Computed values

When Bi3GaSe6 (Pnma) is calculated with r2SCAN meta-GGA, the average volume per atom is 29 A^3/atom.
When InAu2LaO4 (P-1, no. 2) is calculated with r2SCAN meta-GGA, the average volume per atom is 16 A^3/atom.
We ran r2SCAN+rVV10 on HfC2O5 (P1, no. 1) and found that its average volume per atom is 12 A^3/atom.
When InRuCaGe2 (Pmmn, no. 59) is calculated with r2SCAN meta-GGA, the average volume per atom is 21 A^3/atom.
We ran r2SCAN+rVV10 on ScSnSbS5 (P21/m) and found that its average volume per atom is 24 A^3/atom.
We ran r2SCAN+U on NaMnO2 (sodium manganese dioxide) (I-42d, no. 122) and found that its average volume per atom is 12 A^3/atom. Measurements on NaMnO2 (C2/m) find a volume of 10.70 Å³/atom (diffraction).
When In5V3Sr (P-1, no. 2) is calculated with r2SCAN meta-GGA, the average volume per atom is 24 A^3/atom.
We ran r2SCAN+U+rVV10 on SnCrF7 (P4/mbm, no. 127) and found that its average volume per atom is 12 A^3/atom.
We ran r2SCAN meta-GGA on InCoV4CaSi (Cmcm, no. 63) and found that its average volume per atom is 17 A^3/atom.
We ran r2SCAN meta-GGA on CuLaBa3As4 (Pmn2_1, no. 31) (nonmagnetic calculation) and found that its average volume per atom is 32 A^3/atom.
We ran r2SCAN+rVV10 on Al3FeO6 (P-6m2, no. 187) and found that its average volume per atom is 9 A^3/atom.
We ran r2SCAN meta-GGA on PtSrH3 (Pm-3m, no. 221) and found that its average volume per atom is 11 A^3/atom.